{"formula": "chalcopyrite BeSnAs₂", "case": "(110) surface, 7.9-Å-thick slab", "xc": "PBEsol+D3(BJ)", "valence band maximum below the vacuum level [eV]": 4.99}
{"formula": "WCuAl₄", "sg": "Cmme", "xc": "PBEsol", "a [Å]": 5.221, "cell length b [Å]": 8.802, "cell parameter along the c axis [Å]": 8.573, "density [g/cc]": 5.990, "mean NN distance [Å]": 2.573, "minimum interatomic distance [Å]": 2.529}
{"formula": "hafnium diboride", "sg": "Cmmm", "xc": "PBEsol", "atomic volume [Å^3/atom]": 9.8, "experiment": "HfB2 (P6/mmm): volume = 9.90 Å³/atom (diffraction)"}
{"formula": "Ga₆TeSe₅", "case": "isolated sheet", "xc": "revPBE", "remark": "doubtful", "valence band maximum below the vacuum level [eV]": 5.39}
{"formula": "YbTlSSe", "sg": "R3m", "case": "neutral ytterbium antisite on the thallium site (Yb_Tl), supercell size: 28 atoms, reference: pure elements", "xc": "PBEsol", "remark": "doubtful", "ΔEf [eV]": -3.59}
{"formula": "InGa₂As₃", "sg": "Imm2", "case": "(100) surface, 8.2-Å-thick slab", "xc": "r2SCAN+D3(BJ)-ATM", "electron affinity (EA) [eV]": 3.83}
{"formula": "Hf₆NiSb₂", "sg": "P31m", "case": "neutral vacant hafnium site (Va_Hf) (14-fold site), 27-site supercell", "xc": "LDA", "near-Fermi-level density of states (DOS, window half-width ≈ 0.4 eV) [states/eV per atom]": 0.764}
{"formula": "zirconium titanate", "sg": "C2/m", "xc": "PBEsol", "average distance d_avg from Zr to the 6 nearest atoms [Å]": 2.079}
{"formula": "MgCd₃Se₂Te₂", "sg": "Pm", "case": "neutral vacant selenium site (Va_Se) (next to 4 Cd), 32-site supercell", "xc": "r2SCAN", "calculated largest energy gap near the Fermi level [eV]": 1.520, "calculated E_LUMO − E_HOMO [eV]": 1.520}
{"formula": "Na4Mg4Sb3P", "sg": "Cm", "case": "neutral Sb-on-P antisite, 48-atom cell, from the pure elements", "xc": "r2SCAN+D4", "remark": "doubtful: it includes the strain energy of another functional's geometry", "ΔEf [eV]": -0.02}
{"formula": "ScInSi₂O₇", "sg": "C2", "xc": "PBE0", "calculated largest energy gap near the Fermi level [eV]": 6.240, "calculated E_LUMO − E_HOMO [eV]": 6.240}
{"formula": "manganese monophosphide", "sg": "Pnma", "case": "(100) surface, 7.8-Å-thick slab", "xc": "LDA", "remark": "doubtful", "surface formation energy [J/m^2]": 3.13}
{"formula": "BN", "sg": "P-6m2", "case": "sheet, 1 layer", "xc": "r2SCAN+rVV10", "cleaving energy [J/m^2]": 0.35}
{"formula": "CoFe", "case": "slab cut parallel to the (110) plane, ca. 12 Å thick", "xc": "LDA", "magnetic moment per atom [μB/atom]": 2.14}
{"formula": "WMoSeTe₃", "sg": "P3m1", "case": "neutral vacant tellurium site (Va_Te) (site 1 of 3), supercell size: 24 atoms, reference: pure elements", "xc": "PBE", "remark": "doubtful: it includes the strain energy of another functional's geometry", "ΔEf [eV]": 2.17}
{"formula": "MgCdSn2O6", "sg": "R3", "xc": "SevenNet-0+D3(BJ) (machine-learned potential)", "ΔHf [eV per atom]": -1.89}
{"formula": "Nb₂Mo₂CN₃", "sg": "P3m1", "case": "neutral vacant molybdenum site (Va_Mo) (next to 6 N), supercell size: 32 atoms, reference: pure elements", "xc": "PBE", "remark": "doubtful: it includes the strain energy of another functional's geometry", "ΔEf [eV]": 2.87}
{"formula": "Si₅C₂Ge₃", "sg": "Cm", "case": "boron substituting for silicon (B_Si) (site 2 of 5), on 1 of 15 sublattice sites", "xc": "GFN1-xTB (tight binding)", "remark": "doubtful: it relaxed to a cell whose proportions differ from the given one's by over 8%", "near-Fermi-level density of states (DOS, window half-width ≈ 0.4 eV) [states/eV per atom]": 0.170}
{"formula": "rocksalt tantalum monocarbide", "sg": "Fm3̄m", "case": "neutral vacant tantalum site (Va_Ta), 32-site supercell", "xc": "PW91", "near-Fermi-level density of states (DOS, window half-width ≈ 0.4 eV) [states/eV per atom]": 0.319}
{"formula": "InGaO₃", "sg": "R3̄", "case": "fluorine substituting for oxygen (F_O), on 1 of 24 sublattice sites", "xc": "PBE", "a [Å]": 5.332, "cell parameter along the c axis [Å]": 14.40, "average of the 4 shortest interatomic distances from the doping site [Å]": 2.291, "relative change in mean atomic volume [%]": 1.742}
{"formula": "WMo", "sg": "P2₁/m", "case": "(001) surface, 5.1-Å-thick slab", "xc": "PBEsol", "near-Fermi-level density of states (DOS, window half-width ≈ 0.2 eV) [states/eV per atom]": 1.084}
{"formula": "LaZnO2", "sg": "P4/mmm", "xc": "MS2", "near-Fermi-level density of states (DOS, window half-width ≈ 0.4 eV) [states/eV per atom]": 0.252}
{"formula": "TaN", "case": "(11-20) film, about 7 Å thick, with W for the outermost Ta", "xc": "LDA", "mean NN distance [Å]": 2.109, "distance between the outermost atomic planes [Å]": 5.535, "nearest-neighbour separation between a substitutional atom and the host film [Å]": 2.017}
{"formula": "Bi2Sb2SeTe5", "case": "sheet", "xc": "PBEsol", "remark": "doubtful", "valence band maximum below the vacuum level [eV]": 5.17}